monoclinic ordered Sn2.5Ge1.5C [Cm] | DFT-PBEsol (remark: doubtful) | density of electronic states g(E) within roughly 0.2 eV on either side of the Fermi level 0.089 states/eV per atom
PbSiGe2 [Pmm2], +1.6% uniaxial strain along [100], other dimensions held | DFT-PBE | density of electronic states g(E) within roughly 0.2 eV on either side of the Fermi level 0.095 states/eV per atom | E_strain 1.943 meV/atom | σ_uniaxial (tensile > 0) 1.377 GPa
B2 ScRu [Pm-3m], biaxially strained by -0.75% in the (001) plane | PW91 | density of electronic states g(E) within roughly 0.2 eV on either side of the Fermi level 0.925 states/eV per atom | average Fermi velocity 5.112 10⁵ m/s
hexagonal WAsI [P-6m2], pressurized to 3 GPa | DFT-r2SCAN | density of electronic states g(E) within roughly 0.2 eV on either side of the Fermi level 0.705 states/eV per atom
monoclinic Hf2TaS5Se [Cm], biaxially strained by +3% in the (001) plane | DFT-PBE | density of electronic states g(E) within roughly 0.2 eV on either side of the Fermi level 0.312 states/eV per atom
PbGe [F-43m], +2.25% biaxial strain in the (110) plane, other dimensions held | WC | density of electronic states g(E) within roughly 0.2 eV on either side of the Fermi level 0.228 states/eV per atom | average Fermi velocity 7.797 10⁵ m/s
Ta2NiTe5, nanosheet | DFT-r2SCAN (remark: doubtful) | density of electronic states g(E) within roughly 0.2 eV on either side of the Fermi level 0.208 states/eV per atom
tetragonal ReMoO6 [P4/mmm], +2% (001) biaxial strain, out-of-plane dimension fixed | DFT-r2SCAN | density of electronic states g(E) within roughly 0.2 eV on either side of the Fermi level 0.164 states/eV per atom | E_strain 21.79 meV/atom | mean biaxial stress (tension positive) 12.16 GPa
Mn2FeCo [Pmmm] | DFT (LDA) (remark: doubtful) | density of electronic states g(E) within roughly 0.2 eV on either side of the Fermi level 1.480 states/eV per atom
monoclinic ordered PtGe0.25Si0.75 [Pm], uniaxial [010] strain of -0.5% | DFT-PBEsol | density of electronic states g(E) within roughly 0.2 eV on either side of the Fermi level 0.232 states/eV per atom | E_strain 0.118 meV/atom | σ_uniaxial (tensile > 0) -0.640 GPa
Ti2NF2Cl [Pmmm], -3% uniaxial strain along [010] | DFT-PBEsol | density of electronic states g(E) within roughly 0.2 eV on either side of the Fermi level 0.449 states/eV per atom | σ_uniaxial (tensile > 0) -13.00 GPa
cubic V4C [Pm-3m] | DFT (LDA) | density of electronic states g(E) within roughly 0.2 eV on either side of the Fermi level 1.282 states/eV per atom
osbornite (titanium nitride) | rev-vdW-DF2 | density of electronic states g(E) within roughly 0.2 eV on either side of the Fermi level 0.421 states/eV per atom | average Fermi velocity 7.040 10⁵ m/s | modulus of rigidity (Hill average) 194.7 GPa | VRH Young's modulus 476.8 GPa | single-crystal elastic constant C11 616.7 GPa | single-crystal elastic constant C12 124.0 GPa; vs experiment: shear modulus 210 GPa (polycrystal, 298 K), Young's modulus 440 GPa, C11 625 GPa (cubic), C12 165 GPa (cubic)
AuSn8Sb [C222] | DFT-PBEsol | density of electronic states g(E) within roughly 0.2 eV on either side of the Fermi level 0.498 states/eV per atom
Ba3P [P63/mcm], at 6 GPa | DFT-PBEsol (remark: doubtful) | density of electronic states g(E) within roughly 0.2 eV on either side of the Fermi level 0.762 states/eV per atom
orthorhombic Sb4P3As [Amm2], lattice parameters set to In4P3As values | AM05 | density of electronic states g(E) within roughly 0.2 eV on either side of the Fermi level 0.438 states/eV per atom
trigonal TiPtSe2Te2 [P-3m1], pressurized to 1 GPa | r2SCAN+rVV10 | density of electronic states g(E) within roughly 0.2 eV on either side of the Fermi level 0.475 states/eV per atom | spin polarization ratio near the Fermi energy 61.92 % | largest atomic spin magnetic moment 0.328 μB
tetragonal MnCuCd2 [P4/mmm], biaxially strained by +2.4% in the (001) plane | DFT-r2SCAN | density of electronic states g(E) within roughly 0.2 eV on either side of the Fermi level 0.403 states/eV per atom | spin polarization ratio near the Fermi energy -33.56 % | largest atomic spin magnetic moment 3.970 μB
cubic MnCoSn2 [Fm-3m], -2.4% (111) biaxial strain, out-of-plane dimension fixed | LAK (remark: not the ground state) | density of electronic states g(E) within roughly 0.2 eV on either side of the Fermi level 0.747 states/eV per atom | average Fermi velocity 2.987 10⁵ m/s | spin polarization ratio near the Fermi energy -68.11 % | largest atomic spin magnetic moment 3.194 μB
Ta2NbSi6 [C222] | DFT-PBE | density of electronic states g(E) within roughly 0.2 eV on either side of the Fermi level 0.349 states/eV per atom
BaZrIn6 [P4/mmm], +1% uniaxial strain along [001] | DFT-PBEsol | density of electronic states g(E) within roughly 0.2 eV on either side of the Fermi level 0.472 states/eV per atom | E_strain 0.283 meV/atom | σ_uniaxial (tensile > 0) 0.675 GPa
trigonal NbCrCN [P3m1], biaxially strained by +3% in the (11-20) plane | DFT-PBE | density of electronic states g(E) within roughly 0.2 eV on either side of the Fermi level 0.183 states/eV per atom | E_strain 34.54 meV/atom | mean biaxial stress (tension positive) 18.50 GPa
TaTiPd2Si4 [Pm], at 5 GPa | DFT-PBE | density of electronic states g(E) within roughly 0.2 eV on either side of the Fermi level 0.386 states/eV per atom
hexagonal ZrSi (zirconium monosilicide) [P63/mmc] | DFT-r2SCAN (remark: doubtful) | density of electronic states g(E) within roughly 0.2 eV on either side of the Fermi level 0.174 states/eV per atom
cubic MnAg2Sn [Fm-3m] | DFT (LDA) | density of electronic states g(E) within roughly 0.2 eV on either side of the Fermi level 0.366 states/eV per atom | average Fermi velocity 6.531 10⁵ m/s | spin polarization ratio near the Fermi energy -38.11 % | largest atomic spin magnetic moment 3.678 μB
monoclinic Pt4SiPb3 [Pm], lattice parameters set to Pt4SiGe3 values | DFT-r2SCAN | density of electronic states g(E) within roughly 0.2 eV on either side of the Fermi level 0.202 states/eV per atom
tetragonal Pt3Ni3Sn2 [P-4m2], uniaxial [110] strain of -2.4% | DFT-r2SCAN (remark: doubtful) | density of electronic states g(E) within roughly 0.2 eV on either side of the Fermi level 0.373 states/eV per atom
cubic Ru2FeSn [Fm-3m], biaxially strained by -2.4% in the (001) plane | DFT (LDA) | density of electronic states g(E) within roughly 0.2 eV on either side of the Fermi level 0.925 states/eV per atom | average Fermi velocity 2.797 10⁵ m/s | spin polarization ratio near the Fermi energy 27.31 % | largest atomic spin magnetic moment 2.885 μB; vs experiment: unstrained Ru2FeSn (Fm-3m): ordered moment 3.16 μB (for Fe, 15 K, neutron powder diffraction)
orthorhombic Co2CuNi [Cmmm] | revTPSS | density of electronic states g(E) within roughly 0.2 eV on either side of the Fermi level 0.982 states/eV per atom | average Fermi velocity 2.901 10⁵ m/s | spin polarization ratio near the Fermi energy -67.78 % | largest atomic spin magnetic moment 1.694 μB
trigonal RuCoNiSi6 [P3m1], biaxially strained by -0.75% in the (0001) plane | DFT (LDA) | density of electronic states g(E) within roughly 0.2 eV on either side of the Fermi level 0.346 states/eV per atom
monoclinic ordered Si0.5Sn0.5 [Cm], biaxially strained by +2% in the (010) plane | DFT-PBE | density of electronic states g(E) within roughly 0.2 eV on either side of the Fermi level 0.077 states/eV per atom | E_strain 7.737 meV/atom | mean biaxial stress (tension positive) 2.075 GPa
TiSSe, nanosheet | DFT-PBE | density of electronic states g(E) within roughly 0.2 eV on either side of the Fermi level 0.273 states/eV per atom